First-principles data

crystal  space group  system  functional  V/N [Å³/atom]  lab value
TiO₂ (titanium(IV) oxide)  Fd3̄m  -1.2% biaxial strain in the (001) plane  Buckingham (force field)  25.4  unstrained TiO2 (P42/mnm): volume 10.41 Å³/atom (diffraction)
Ba₂PSbTe₆  Fm3̄m  -  MACE-MPA-0 (machine-learned potential)  36.4  -